DFT results

Compound; Symmetry; System; Theory; Remark; Result; experiment
Al8N7As; Fmm2, no. 42; -; r²SCAN; -; "transverse speed of sound in a polycrystal 5.592 km/s; elastic Debye temperature 817.3 K"; -
Ta2NbW5; Cmmm; -; optPBE-vdW; -; volume 16.9 Å³/atom; -
TaV2Mo2Si10; I4/mmm, no. 139; -; MACE-MPA-0 (machine-learned potential); -; lowest optical phonon at the zone centre (negative if imaginary) 67.15 cm⁻¹; -
In4BSb5; R-3m; -; PET-MAD-S 1.6 (machine-learned potential); -; formation energy 0.26 eV/atom; -
Cd2Zn3S3Se2; R3m, no. 160; -; GGA-PBEsol; -; "lattice constant a 3.994 Å; lattice constant c 49.26 Å; density 4.943 g/cm³; mean distance to the nearest neighbour 2.392 Å; shortest distance from Zn to its first shell of neighbours 2.309 Å; longest distance from Zn to its first shell of neighbours 2.447 Å"; -
La3CeCu2O8; Amm2, no. 38; at 4 GPa; GGA-PBEsol; doubtful: the average over energy may be far from the value at the Fermi level itself, and can even change the other way; density of states within about 0.4 eV of the Fermi level 0.776 states/eV per atom; -
bismuth(III) oxyiodide; -; freestanding sheet, +0.75% biaxial strain in its plane; rSCAN; -; mean electron effective mass 0.19 m_e; -
Rh3VAs4; Pm, no. 6; -; MACE-MPA-0 (machine-learned potential); -; volume 15.9 Å³/atom; -
SrAg2GeS2Se2; P1, no. 1; -2% biaxial strain in the (010) plane; GW (G0W0@HSE06); -; calculated band gap 1.41 eV; -
V3NiS6; R-3, no. 148; -; BEEF-vdW; doubtful: it includes the strain energy of another functional's geometry; formation energy -0.81 eV/atom; -
CaAgAs; P6_3mc, no. 186; -; r²SCAN; -; bulk modulus 56 GPa; -
LaMo2SiGeC; P4mm, no. 99; -; WC; doubtful: it includes the strain energy of another functional's geometry; formation energy -0.51 eV/atom; -
Ba2TlNbO6; I4/m, no. 87; -; revTPSS; doubtful: it includes the strain energy of another functional's geometry; formation energy -2.40 eV/atom; -
MnFe14Co; Cmmm, no. 65; -; PET-OMat-S (machine-learned potential); -; volume 11.4 Å³/atom; -
TiPdGe; Pnma, no. 62; -0.5% uniaxial strain along [001]; GGA-PBEsol; -; "energy relative to the unstrained cell 0.279 meV/atom; uniaxial stress, positive in tension -1.155 GPa"; -
indium(II) sulfide; Pnnm, no. 58; -; HSE; -; longest distance from In to its first shell of neighbours 2.803 Å; -
Sr3Cr2O8; R-3m; +1.5% uniaxial strain along [0001]; GGA-PBEsol; -; net magnetic moment 0.15 μB/atom; unstrained Sr3Cr2O8 (monoclinic, orbitally ordered, C2/c): saturation moment per atom = 0.1515 μB (single crystal, in a saturating field, 1.5 K, pulsed high-field magnetisation)
TiTa2SnC4; R3m, no. 160; -; GGA-PBEsol; -; calculated band gap 0.00 eV; -
Co2IrAl4; R-3m; -; LAK; -; density of states within about 0.2 eV of the Fermi level 0.610 states/eV per atom; -
Hf5Te4; I4/m; +1.5% shear strain between [001] and [100]; r²SCAN; -; "mean distance to the nearest neighbour 2.917 Å; shortest distance from Hf to its first shell of neighbours 2.895 Å; longest distance from Hf to its first shell of neighbours 3.785 Å"; -
carbon dioxide; P4_2/mnm, no. 136; at 2 GPa; r2SCAN+D3(BJ); without LO-TO splitting; highest zone-center phonon frequency 2375 cm-1; CO2 (alpha-CO2 (cubic), Pa-3): highest zone-centre phonon = 2344 cm⁻¹ (film, 65 K, infrared transmission spectroscopy)
Mn4SSe2Te; Pmm2, no. 25; at 2 GPa; r²SCAN; -; "density of states within about 0.2 eV of the Fermi level 0.224 states/eV per atom; spin polarisation near the Fermi level -66.33 %; largest spin moment on one atom 4.436 μB"; -
Na2CuSnCl6; R3; at 0.5 GPa; r2SCAN-L; -; calculated band gap 0.00 eV; -
MnCoC2; Amm2, no. 38; at 6 GPa; HISS; -; volume 8.3 Å³/atom; -
In4AlP3SbAs; Cm, no. 8; P1 order with 67% unlike pairs; r²SCAN; -; energy relative to the Cm order 3.625 meV/atom; -
PbRh2S6; P-31m, no. 162; -; HSE; -; volume 19.1 Å³/atom; -
FeRh4AuGa2; P4/mmm, no. 123; -; r²SCAN; -; "density of states within about 0.2 eV of the Fermi level 0.571 states/eV per atom; spin polarisation near the Fermi level -23.77 %; largest spin moment on one atom 3.381 μB; orbital moment of the most magnetic element 0.056 μB"; -
Ba2TiGeO6; P4/mmm; on the lattice of Ba2ZrGeO6; MS1; -; "onset of strong absorption (10 per μm) 2.923 eV; reflectance at 589 nm 20.07 %; refractive index at 589 nm 2.623; extinction coefficient at 589 nm 0.003; refractive index at 193 nm 2.125; extinction coefficient at 193 nm 0.743"; -
V2GaS4; Fd-3m; -; r²SCAN; not the ground state; formation energy -1.13 eV/atom; -
HgGeTeO6; P312, no. 149; -; r2SCAN-L; -; calculated band gap 0.93 eV; -
Bi2O2ClBr; -; sheet, +2% biaxial strain in its plane; GLLB-SC; -; calculated smallest direct gap 4.956 eV; -
Nb2RuCu3; P6_3/mmc, no. 194; -; HSE; -; "elastic constant C33 298.6 GPa; elastic constant C44 67.59 GPa; Poisson's ratio (Hill average) 0.389; longitudinal speed of sound in a polycrystal 5.211 km/s; transverse speed of sound in a polycrystal 2.225 km/s; elastic Debye temperature 310.1 K"; -